Simulation summary

formula; space group; system; functional; remark; result; measured
Ge7O16Pb; P1; no spin; HSE06; -; calculated band gap 4.2 eV; -
Be2Mg4N6Sr3; C2/m; -; HSE06; -; calculated band gap 2.8 eV; -
AlBeLiS4Zn (032) surface; Pc; -; r2SCAN; perhaps lowered by a distortion; surface energy σ 0.6 J/m²; -
Ti12V2Mo2N15; Immm; -; r2SCAN; -; bulk elastic modulus 290 GPa; -
Cs6K2Zr4Ti12O35Te; P1; -; r2SCAN; -; ΔH_f -3.1 eV/atom; -
InGe6Se8; R-3; (0001) surface; r2SCAN+rVV10; -; surface energy σ 0.2 J/m²; -
Lu2OCl4; P42/n; -; r2SCAN; -; "density 5.39 g/cm³; energy relative to competing phases 123 meV atom⁻¹; atomization energy per atom 5.18 eV/atom"; -
CaN3SiTi4; Pmma; -; r2SCAN; -; "density 3.82 g/cm³; energy relative to competing phases 254 meV atom⁻¹; atomization energy per atom 5.71 eV/atom; density of states at the Fermi level 0.43 per eV per atom"; -
ZnV2O6; P-1; -; r2SCAN; -; bulk elastic modulus 97 GPa; ZnV2O6 (monoclinic ambient phase, C2/m): bulk modulus 129 GPa (300 K, high-pressure synchrotron powder XRD)
BrHg2I7Mo3; P-1; -; r2SCAN+rVV10; -; bulk elastic modulus 16 GPa; -
N3O2PSiTh; P21/c; ion: Cu, by: interstitial, directions: 1; a search for hops corrected in HSE06 (with a learned potential, which alone relaxed some or all structures); -; lowest barrier to long-range interstitial Cu migration with the HSE06 hybrid functional 3.27 eV; -
Mg5SeTe4 (01-15) surface; R3m; -; r2SCAN+rVV10; -; surface energy σ 0.6 J/m²; -